Benchmark for C6H8N2S4 (P21/c)

Volume
- calculated, r2SCAN+rVV10: 11.45 Å³/atom
- lab: 12.12 Å³/atom (293 K, diffraction)